DFT results

compound; symmetry; system; theory; remark; calculated max. energy gap near E_F [eV]; calculated energy separation between the highest filled and lowest empty states [eV]; experiment
InGaAl2N4; I-42m; V_In⁰, simulation box of 40 atoms; DFT-r2SCAN; -; 1.114; 0.520; -
Li2O (dilithium oxide); Fm-3m; Ni_Li, substituted fraction x = 1/32; DFT-r2SCAN; doubtful: the run may have ended in a false, metastable or unconverged electronic or spin state; 2.271; 0.000; undoped Li2O (Fm-3m): band gap = 8.0 eV
Sn5S4Se6; P3m1; V_S⁰ (site 4 of 4), simulation box of 45 atoms; DSH; -; 1.774; 1.774; undoped SnS0.8Se1.2 (alloy, P-3m1): band gap = 1.53 eV (300 K, piezoreflectance)
Sc4CdZnO8; F-43m; V_O⁰ (next to 1 Cd and 3 Sc), simulation box of 28 atoms; DFT-HSE06; -; 2.787; 2.787; -